vdW-DF-cx gives LaTe3 [P21/m] a net magnetic moment of 0.00 μB per atom.
HSE06+D3 predicts that MgAl2Te4 [R-3m] has a calculated band gap of 1.35 eV.
r2SCAN meta-GGA gives a neutral oxygen vacancy in PdCrO2 [R-3m] (oxygen chemical potential at its upper limit) a formation energy of 4.52 eV.
r2SCAN meta-GGA gives Hf7Ta5N18 [P3] a density of 10.97 g/cm³, an energy above competing phases of 97 meV/atom, a cohesive energy of 7.18 eV/atom and a states at Fermi level of 0.36 per eV per atom.
r2SCAN meta-GGA predicts that DyRh2Ge2 [I4/mmm] has a density of 9.86 g/cm³, an energy above competing phases of -30 meV/atom and a states at Fermi level of 0.48 per eV per atom.
DD-r2SCANH with spin-orbit coupling predicts that Ba2Cu2ThS5 [C2/m] has a calculated band gap of 2.03 eV. Experiment gives it a band gap of 1.86 eV (single crystal, single-crystal optical measurement).
HSE06 hybrid DFT predicts that InTe [C2/m] has a calculated least direct gap of 1.38 eV and a calculated band gap with spin-orbit coupling of 1.29 eV. When InTe (I4/mcm) is measured, the band gap is 0.22 eV (polycrystal, optical absorption). When InTe (tetragonal TlSe-type, I4/mcm) is measured, the band gap is 0.4 eV (77 K, scanning tunnelling spectroscopy).
r2SCAN+rVV10 gives Pr7O8Te2 [I4mm] a density of 6.13 g/cm³, an energy above competing phases of 111 meV/atom and a states at Fermi level of 0.14 per eV per atom.
r2SCAN meta-GGA predicts that Sm4Re3Al5 [Amm2] has a bulk modulus of 108 GPa.
r2SCAN meta-GGA predicts that SrCu4Al [Cmmm] has a net magnetic moment of 0.00 μB per atom.
HSE06 hybrid DFT gives Hg2Nb2O7 [Ima2] a calculated least direct gap of 2.74 eV.
HSE06 hybrid DFT predicts that Dy15SbO24 [R3] (remark: 4f levels left out) has a calculated band gap of 3.94 eV.
r2SCAN meta-GGA gives TiO2 [P321] a formation energy of -3.29 eV per atom. When TiO2 (phase not stated) is measured, the formation enthalpy is -944 kJ/mol (298 K).
r2SCAN meta-GGA gives LaGa2 [P6/mmm] a formation energy of -0.82 eV per atom. Experimentally, it has a formation enthalpy of -207 kJ/mol (298.15 K, liquid gallium solution calorimetry).
r2SCAN meta-GGA predicts that LiAl2TaO6 [R3] has a density of 5.91 g/cm³ and a cohesive energy of 6.45 eV/atom.
r2SCAN+rVV10 predicts that HgAl2S4 [P-42c] has a volume of 22.4 Å³ per atom. In experiments on HgAl2S4 (I-4), the volume is 22.07 Å³/atom (diffraction).